At the rev-vdW-DF2 level, VSn3S8 [P3m1, No. 156] shows a near-Fermi-level density of states (DOS, window half-width ≈ 0.4 eV) of 0.262 states/eV per atom, a spin polarisation in the vicinity of the Fermi level of 76.43 % and a largest single-site spin moment (m_max) of 1.186 μ_B.

According to r2SCAN, CoPtPdSi3 [P4mm, No. 99] (under 20 GPa) has an average volume per atom of 11.9 Å3/atom.

According to BEEF-vdW, Hg2MgTe3 [P-3m1, No. 164] has a near-Fermi-level density of states (DOS, window half-width ≈ 0.2 eV) of 0.652 states/eV per atom.

According to PBEsol, D022 NbAl3 has an average volume per atom of 15.7 Å3/atom.

At the HSE06 level, CuPS3 [P42/mnm, No. 136] (under 1 GPa) shows a relative volume variation of -3.926 %.

According to GFN1-xTB (tight binding), Pt2Se3 [R-3m] (-3% biaxial strain in the (0001) plane) has a near-Fermi-level density of states (DOS, window half-width ≈ 0.2 eV) of 0.294 states/eV per atom.

According to HSE06, Ta6WSi [Pm-3, No. 200] has an average volume per atom of 17.2 Å3/atom.

According to r2SCAN, Nb2RuAg3 [P63/mmc, No. 194] has an elastic stiffness coefficient c33 of 224.0 GPa, an elastic stiffness coefficient c44 of 39.18 GPa, a Poisson's ratio (Hill) of 0.382, a longitudinal wave speed cL in a polycrystal of 4.711 km s⁻¹, a polycrystalline shear wave velocity of 2.056 km s⁻¹ and a Debye temperature from elastic wave velocities of 267.9 K.

At the PET-OMAD-S (machine-learned potential) level, V3Co7 [C2/m, No. 12] shows an average volume per atom of 10.6 Å3/atom.

At the SevenNet-0+D3(BJ) (machine-learned potential) level, SrLi2O2 [I41/amd] shows an average volume per atom of 13.5 Å3/atom.

At the LAK level, delta-TiH2 (+1% [110] uniaxial strain) shows an average volume per atom of 7.3 Å3/atom. Experiment gives unstrained TiH2 (Fm-3m) a volume of 7.25 Å³/atom (diffraction).

According to PBEsol, SrIn5O8 [F-43m, No. 216] has a ΔHf of -1.78 eV per atom.

At the SevenNet-0 (machine-learned potential) level, La6GeBi2 [Amm2, No. 38] (remark: doubtful; without LO-TO splitting) shows a top zone-centre optical mode of 144 cm^-1.

According to r2SCAN, FeRhNi4 [Amm2] (-1% biaxial strain in the (001) plane) has a computed energy gap of 0.00 eV.

At the SOGGA level, Ga2Se2Te [I41md, No. 109] (biaxially strained by +1.5% in the (001) plane) shows an average volume per atom of 28.2 Å3/atom. Experimentally, unstrained Ga2Se2Te (I41md) has a volume of 28.26 Å³/atom (diffraction).

According to PBEsol, SrMg2V2O8 [R3m, No. 160] has an average volume per atom of 12.3 Å3/atom.

According to WC, Cu2SnTe3 [Imm2, No. 44] (under 2 GPa) has a near-Fermi-level density of states (DOS, window half-width ≈ 0.2 eV) of 0.129 states/eV per atom.

At the HSE06 level, BeCd3S4 [I-42m, No. 121] (+2% strain along the [110] axis, no transverse cell relaxation) shows a computed direct gap Eg,dir of 2.618 eV, a hole eff. mass (directional harmonic avg.) of 0.456 m₀, an E(ε) − E(0) of 2.570 meV per atom and a uniaxial stress (+ tensile, − compressive) of 2.114 GPa.

At the PBEsol level, MgTaAg6 [P4/mmm, No. 123] (lattice parameters set to MgTaPd6 values) shows a bulk elastic modulus of 226 GPa.

At the r²SCAN0 level, Cd7S2Se2Te3 [R3m, No. 160] shows a computed energy gap of 1.78 eV.

According to SevenNet-0 (machine-learned potential), Sr2Rh4NiP3 [P-4m2, No. 115] (biaxially strained by +1% in the (100) plane) has an E(ε) − E(0) of 1.228 meV per atom and a mean in-plane stress σ∥ (positive = tensile) of 1.142 GPa.

According to SevenNet-l3i5 (machine-learned potential), Cu4HfGeO8 [C2/m, No. 12] has a bulk elastic modulus of 125 GPa.

At the GW (G0W0@r²SCAN) level, C14H12O8S4 [P-1, No. 2] (+3.6% [100] uniaxial strain) shows a computed direct gap Eg,dir of 3.048 eV.

According to r2SCAN, SrVF6 [R-3m, No. 166] (↑↓↑↓ spin stacking of (10-11) planes) has a magnetization M of 0.00 Bohr magnetons per atom.